First-principles data

At the SevenNet-0 (machine-learned potential) level, Nb3Au5 (P4/mmm) shows a V/N of 18 Å³/atom. At the HSE06 level, Nb3HfSi2Sn2 (P-6m2) shows a V/N of 19 Å³/atom. According to PBEsol, MoNi4 (I4/m) has a V/N of 11 Å³/atom. In the lab, it shows a volume of 11.66 Å³/atom (diffraction). At the PBEsol level, Au₄AgBa₂Sb₃ (No. 115) (+2.25% uniaxial strain along [110]) shows a V/N of 25 Å³/atom. At the Stillinger-Weber (force field) level, ZnS (zinc monosulfide) (No. 186) (+1.2% uniaxial strain along [11-20]) shows a V/N of 20 Å³/atom. Measurements on unstrained ZnS (10-layer polytype, P63mc) find a volume of 19.76 Å³/atom (diffraction). According to r2SCAN, TiNb6Ga (Amm2) has a V/N of 18 Å³/atom. At the LDA level, La2Ni2In (P4/mbm) (+1.2% biaxial strain in the (100) plane) shows a V/N of 21 Å³/atom. According to PBEsol, Ga₃NiSc₃Ge₂ (No. 189) has a V/N of 16 Å³/atom. At the r2SCAN level, Ag₂SrSi₂ (No. 139) (-2% biaxial strain in the (001) plane) shows a V/N of 20 Å³/atom. In experiments on unstrained Ag2SrSi2 (I4/mmm), the volume is 20.11 Å³/atom (diffraction). According to PET-OMat-S (machine-learned potential), Pb4Sn3S7 (Imm2) has a V/N of 26 Å³/atom. According to MACE-MPA-0 (machine-learned potential), GaIn₄B₂P₇ (No. 44) has a V/N of 21 Å³/atom. At the HSE06 level, Co9InSn2 (P-3m1) (remark: doubtful) shows a V/N of 14 Å³/atom. At the PET-OMat-S (machine-learned potential) level, alpha-disodium carbonate (-1.5% biaxial strain in the (0001) plane) shows a V/N of 13 Å³/atom. Measurements on unstrained Na2CO3 (C2/m) find a volume of 11.39 Å³/atom (110 K, diffraction). According to r2SCAN+rVV10, RuCrBr₆ (No. 12) has a V/N of 26 Å³/atom. At the LDA level, TaMg₂Se₃ (No. 164) shows a V/N of 19 Å³/atom. At the r2SCAN+rVV10 level, Mo4AlGeC2 (P-6m2) (+2.4% biaxial strain in the (10-10) plane) shows a V/N of 14 Å³/atom.